Computed values

a (110)-oriented tetragonal SnCa3Se4 surface (P4/mmm) (film thickness 11.8 Å) was studied in HSE03 (remark: doubtful: it includes the strain energy of another functional's geometry), where its surface energy equals 0.31 J m-2. Within DFT-HSE06, W2Mo2Ru10AgIr (Imm2) is found to have an average volume per atom of 14.0 Å3/atom. Within HISS, a (110)-oriented tetragonal GeP surface (I4mm) (film thickness 12.5 Å) is found to have a theoretical E_gap of 0.00 eV. In the lab, bulk GeP (C2/m) shows a band gap of 0.9 eV. Silver-site mercury in tetragonal AgKF4 (I4/mcm) (1/4 substitution) was studied in DFT-HSE06 (remark: doubtful: two programs disagree under PBEsol), where its mean distance between the dopant and its 4 nearest neighbours equals 2.026 Å.